Simulation summary

Q: What does DFT-PBEsol give for MgCdCu4O6 in Pmm2 (remark: without LO-TO splitting)?
A: The highest Γ-point phonon frequency is 566 cm^-1.

Task: estimate the DFT-PBEsol result for Hg2Zn3S3Te2 in R3m (remark: without LO-TO splitting).
Answer: highest Γ-point phonon frequency 317 cm^-1

Task: estimate the DFT (LDA) result for AgNCO in Cmcm (+1.6% biaxial strain in the (010) plane) (remark: doubtful: it relaxed to a cell whose proportions differ from the given one's by over 8%; without LO-TO splitting).
Answer: highest Γ-point phonon frequency 2159 cm^-1

Task: estimate the DFT (r2SCAN) result for SbTe5 in P2/m (+2% biaxial strain in the (001) plane) (remark: without LO-TO splitting).
Answer: highest Γ-point phonon frequency 143 cm^-1

Q: What does PET-MAD-S 1.6 (machine-learned potential) give for AgAlSeTe in I212121 (remark: without LO-TO splitting)?
A: The highest Γ-point phonon frequency is 336 cm^-1.

Q: What does DFT-PBEsol give for Al3N2Sb in P3m1 (remark: without LO-TO splitting)?
A: The highest Γ-point phonon frequency is 775 cm^-1.

Task: estimate the SevenNet-l3i5 (machine-learned potential) result for L12 CrCo3 (remark: without LO-TO splitting).
Answer: highest Γ-point phonon frequency 294 cm^-1

Task: estimate the PET-OMat-S (machine-learned potential) result for intermetallic HfTiAu2 in P4mm (remark: without LO-TO splitting).
Answer: highest Γ-point phonon frequency 240 cm^-1

Q: What does DFT (r2SCAN) give for titanium nickel germanide (TiNiGe) in Pnma (+0.75% biaxial strain in the (001) plane) (remark: without LO-TO splitting)?
A: The highest Γ-point phonon frequency is 306 cm^-1.

Q: What does optB88-vdW give for intermetallic NiAuIn in F-43m (remark: without LO-TO splitting)?
A: The highest Γ-point phonon frequency is 210 cm^-1.

Task: estimate the hybrid DFT (HSE06) result for trirutile-type magnesium tantalate (+1.6% uniaxial strain along [110]) (remark: without LO-TO splitting).
Answer: highest Γ-point phonon frequency 893 cm^-1

Q: What does PET-OMat-S (machine-learned potential) give for Hg4ZnS2Se3 in Imm2 (remark: without LO-TO splitting)?
A: The highest Γ-point phonon frequency is 274 cm^-1.

Q: What does hybrid DFT (HSE06) give for SiGe4C in P3m1 (at 6 GPa) (remark: without LO-TO splitting)?
A: The highest Γ-point phonon frequency is 690 cm^-1.

Task: estimate the EAM (force field) result for intermetallic Ag2Cu3 in C2/m (remark: without LO-TO splitting).
Answer: highest Γ-point phonon frequency 194 cm^-1

Q: What does MACE-MPA-0 (machine-learned potential) give for InAl2GaBAs5 in Cm (remark: without LO-TO splitting)?
A: The highest Γ-point phonon frequency is 437 cm^-1.

Q: What does DFT-PBEsol give for manganese carbide (Mn4C5) in I4/m (remark: without LO-TO splitting)?
A: The highest Γ-point phonon frequency is 690 cm^-1.

Q: What does DFT (r2SCAN) give for magnesium cadmium tin phosphide (MgCdSn2P4) in I-4 (remark: without LO-TO splitting)?
A: The highest Γ-point phonon frequency is 363 cm^-1.

Task: estimate the PET-MAD-S 1.6 (machine-learned potential) result for HfCuGaAl in Pmmm (remark: without LO-TO splitting).
Answer: highest Γ-point phonon frequency 325 cm^-1

Q: What does HSEsol give for CsIBr2 (cesium dibromoiodide) in R-3m (remark: without LO-TO splitting)?
A: The highest Γ-point phonon frequency is 173 cm^-1.

Task: estimate the hybrid DFT (HSE06) result for ε-Ag3Sn in Pmmn (+1.5% uniaxial strain along [010], other dimensions held) (remark: without LO-TO splitting).
Answer: highest Γ-point phonon frequency 151 cm^-1

Q: What does MACE-MPA-0 (machine-learned potential) give for intermetallic VIr5 in P4/mmm (remark: without LO-TO splitting)?
A: The highest Γ-point phonon frequency is 231 cm^-1.

Task: estimate the DFT-PBEsol result for RbCsHg2As2 in P-3m1 (remark: without LO-TO splitting).
Answer: highest Γ-point phonon frequency 151 cm^-1

Task: estimate the DFT (r2SCAN) result for thallium bismuth telluride (Tl3BiTe4) in I4/mmm (remark: without LO-TO splitting).
Answer: highest Γ-point phonon frequency 98 cm^-1

Task: estimate the DFT-PBEsol result for NaYS2 (sodium yttrium sulfide) in R3m (remark: without LO-TO splitting).
Answer: highest Γ-point phonon frequency 280 cm^-1
Experimentally, NaYS2 (R-3m) has a highest zone-centre phonon of 279 cm⁻¹ (powder, Raman).

Q: What does DFT-PBEsol give for In2AlAsSb2 in I-4m2 (+3% biaxial strain in the (001) plane) (remark: without LO-TO splitting)?
A: The highest Γ-point phonon frequency is 300 cm^-1.

Task: estimate the DFT (r2SCAN) result for thallium cadmium rhodium chloride (TlCdRhCl6) in P312 (+1% biaxial strain in the (10-10) plane, other dimensions held) (remark: without LO-TO splitting).
Answer: highest Γ-point phonon frequency 306 cm^-1

Task: estimate the DFT (r2SCAN) result for L12 Pt3Ag in Pm-3m (+2% uniaxial strain along [110]) (remark: without LO-TO splitting).
Answer: highest Γ-point phonon frequency 199 cm^-1

Task: estimate the SOGGA result for lithium barium ruthenium oxide (LiBa2RuO6) in Fm-3m (remark: without LO-TO splitting).
Answer: highest Γ-point phonon frequency 718 cm^-1

Q: What does DFT (r2SCAN) give for ZnPbP2 in I-42d (+3% biaxial strain in the (001) plane) (remark: without LO-TO splitting)?
A: The highest Γ-point phonon frequency is 317 cm^-1.

Task: estimate the DFT (r2SCAN) result for platinum selenide (PtSe) in R3m (+3% biaxial strain in the (0001) plane) (remark: without LO-TO splitting).
Answer: highest Γ-point phonon frequency 213 cm^-1

Q: What does DFT (r2SCAN) give for intermetallic Y2RuNiZn in Imm2 (+2% biaxial strain in the (001) plane, other dimensions held) (remark: without LO-TO splitting)?
A: The highest Γ-point phonon frequency is 184 cm^-1.

Q: What does PET-MAD-S 1.6 (machine-learned potential) give for ZrVSn in P4/nmm (remark: without LO-TO splitting)?
A: The highest Γ-point phonon frequency is 272 cm^-1.